Calculated properties

* HgIn4Sb4Se in R3m, +1.6% uniaxial strain along [11-20], other dimensions held: DFT-r2SCAN mean nearest-neighbor separation 2.777 Å, shortest Se–neighbor distance in the first coordination shell 2.622 Å, longest Se bond length in the first coordination shell 2.853 Å
* In₃TiCu₂O₆ in C2/m: EV93 (remark: doubtful) magnetic moment 0.06 μ_B/atom
* PuAl₃ in Pm3̄m, under biaxial strain of +4.5% in the (001) plane: HSE03 calculated E_gap 0.00 eV
* Be₂SSe in I4̄2d: TASK (remark: doubtful) me* 0.34 m_e
* ZrTiIr₄Cu₂ in P4/mmm, under biaxial strain of +2% in the (100) plane: MACE-MPA-0 (machine-learned potential) strain energy Es 11.91 meV atom⁻¹, average of the two in-plane principal stresses (tension taken as positive) 6.192 GPa
* Mg₂ZrGeO₆ in R3: DFT-PBEsol (remark: doubtful: two programs disagree under PBEsol; without LO-TO splitting) highest-frequency Γ mode without LO–TO splitting 738 cm⁻¹
* PbB₂Te₄ in I422: MACE-MPA-0 (machine-learned potential) (remark: without LO-TO splitting) highest-frequency Γ mode without LO–TO splitting 585 cm⁻¹
* Hf2NiSi2 in C2/m, +1.2% biaxial strain in the (001) plane: PET-OMat-S (machine-learned potential) atomic volume 15.9 Å^3/atom
* RbSmO₂ in R3̄m, under uniaxial strain of +0.75% in the [0001] direction: DFT-PBEsol a-axis lattice constant 3.553 Å, unit-cell edge length c 19.42 Å, volumetric mass density 6.285 g/cm3, mean nearest-neighbor separation 2.495 Å, shortest Sm–neighbor distance in the first coordination shell 2.352 Å, longest Sm bond length in the first coordination shell 2.352 Å [expt.: unstrained RbSmO2 (R-3m): a = 3.595, c = 19.55 Å (diffraction)]
* CaRhCoP₂ in I4̄m2, at 4 GPa: PET-OMat-S (machine-learned potential) atomic volume 14.6 Å^3/atom
* TiGa₇ in Fm3̄m, under biaxial strain of -1% in the (001) plane: DFT-PBEsol near-Fermi-level density of states (DOS, window half-width ≈ 0.2 eV) 0.524 states/eV per atom, strain energy Es 1.220 meV atom⁻¹, average of the two in-plane principal stresses (tension taken as positive) -0.962 GPa
* SrSbO3 in C2/m: SevenNet-l3i5 (machine-learned potential) G_VRH 42.37 GPa, Hill Young's modulus EH 113.8 GPa, Voigt-Reuss-Hill Poisson ratio ν_VRH 0.343, polycrystalline longitudinal elastic wave velocity vl 5.542 km/s, speed of sound (shear waves, polycrystal) 2.707 km/s, Debye characteristic temperature from elastic data 368.9 K
* MnS₆F₂ in C2/m, opposite spins on successive (110) layers: rev-vdW-DF2 atomic volume 18.5 Å^3/atom
* Ga₆O in R3̄m: DFT-r2SCAN (remark: without LO-TO splitting) highest-frequency Γ mode without LO–TO splitting 589 cm⁻¹
* HfPd₂In in P4/mmm: DFT-HSE06 calculated E_gap 0.00 eV [expt.: HfPd2In (Heusler, Fm-3m): band gap = 0 eV (a metal, no gap)]
* AgCuZn4 in C2/m: PET-OMAD-S (machine-learned potential) (remark: doubtful: it relaxed to a cell whose proportions differ from the given one's by over 8%) lowest optical phonon frequency at Γ (imaginary shown as negative) 90.85 cm⁻¹
* MgBe₂S₃ in Cc: DFT-HSE06 strong-absorption onset (α = 10 μm⁻¹) 5.880 eV, reflectance (589 nm) 13.87 %, n(589 nm) 2.187, imaginary refractive index (589 nm) 0.000, n(193 nm) 3.291, imaginary refractive index (193 nm) 0.364
* palmierite-type Ba₃Nb₂O₈: TASK directional harmonic mean hole mass ⟨1/mh*⟩⁻¹ 1.647 m_e
* CsAgCdSe₂ in I4̄m2: G0W0+BSE median optical transition energy 5.476 eV
* CsLiSn₄Cl₁₀ in I422: DFT-PBEsol enthalpy of formation -1.26 eV/atom
* TaW2Ru in Fm-3m: DFT-HSE06 near-Fermi-level density of states (DOS, window half-width ≈ 0.2 eV) 0.598 states/eV per atom, Fermi velocity averaged over the Fermi surface 4.577 10⁵ m/s
* TiMnO₃-II: TPSS (remark: not the ground state) maximum local spin moment 4.060 μB [expt.: ordered moment = 3.9 μB (for Mn, at 2 K, by neutron diffraction)]
* Ge7C3 in Cm, on the lattice of Si7C3: DFT-r2SCAN (remark: doubtful) near-Fermi-level density of states (DOS, window half-width ≈ 0.2 eV) 0.108 states/eV per atom
* NiAgPd₃Al in P6̄m2: EAM (force field) lowest optical phonon frequency at Γ (imaginary shown as negative) -58.50 cm⁻¹
* Co₃Ni₃Ge₂Si₂ in Cm: PET-OMat-S (machine-learned potential) atomic volume 12.5 Å^3/atom
* Nb₄Mn₄Ru₄Al₃Ga in P4̄3m: DFT-r2SCAN atomic volume 14.1 Å^3/atom
* NbWMn2 in Pm-3m: MACE-MPA-0 (machine-learned potential) atomic volume 13.9 Å^3/atom
* Zr2RhCu3Al2 in P3m1: DFT-r2SCAN atomic volume 15.7 Å^3/atom
* Y₂CoRu₂ in Immm: PBEsol+DMFT calculated E_gap 0.00 eV
* BaSbAs₂ in C2/m, at 1 GPa: DFT-PBEsol near-Fermi-level density of states (DOS, window half-width ≈ 0.2 eV) 0.150 states/eV per atom
* CaZrPb2O6 in F-43m: SevenNet-l3i5 (machine-learned potential) atomic volume 15.1 Å^3/atom
* Pb₃Hg₂S₅ in R3m: r2SCAN+rVV10 calculated E_gap 0.87 eV